First-principles data

Q: What does DFT-PBE give for tungsten trioxide (WO<sub>3</sub>) (P4/nmm) (+3% axial strain along [110] at fixed cross-section) (remark: without LO-TO splitting)?
A: The maximum zone-center phonon frequency (no LO-TO splitting) is 970 cm-1.

When RbCl (Fm-3m) is measured, the highest zone-centre phonon is 118 cm⁻¹ (film, far-infrared transmission).
Task: estimate the DFT-PBEsol result for rock-salt rubidium chloride (remark: without LO-TO splitting).
Answer: maximum zone-center phonon frequency (no LO-TO splitting) 114 cm-1

Q: What does MACE-MPA-0 (machine-learned potential) give for ordered Ga<sub>0.75</sub>Al<sub>0.25</sub>As (P3m1) (remark: without LO-TO splitting)?
A: The maximum zone-center phonon frequency (no LO-TO splitting) is 332 cm-1.

Q: What does GFN1-xTB (tight binding) give for CaF2-type cobalt disilicide (-0.8% (110) biaxial strain) (remark: without LO-TO splitting)?
A: The maximum zone-center phonon frequency (no LO-TO splitting) is 347 cm-1.

Task: estimate the DFT-r2SCAN result for Pb<sub>6</sub>Se<sub>5</sub>Te (P-6m2) (remark: without LO-TO splitting).
Answer: maximum zone-center phonon frequency (no LO-TO splitting) 149 cm-1

Q: What does DFT-PBE give for SnSi4Ge5 (I-4m2) (-3.6% biaxial strain in the (001) plane, other dimensions held) (remark: without LO-TO splitting)?
A: The maximum zone-center phonon frequency (no LO-TO splitting) is 415 cm-1.

Task: estimate the PET-OMat-S+D3(BJ) (machine-learned potential) result for SnSi7C8 (P3m1) (remark: without LO-TO splitting).
Answer: maximum zone-center phonon frequency (no LO-TO splitting) 920 cm-1

Task: estimate the SevenNet-l3i5 (machine-learned potential) result for GaP<sub>3</sub>Sb<sub>2</sub> (P3m1) (remark: without LO-TO splitting).
Answer: maximum zone-center phonon frequency (no LO-TO splitting) 364 cm-1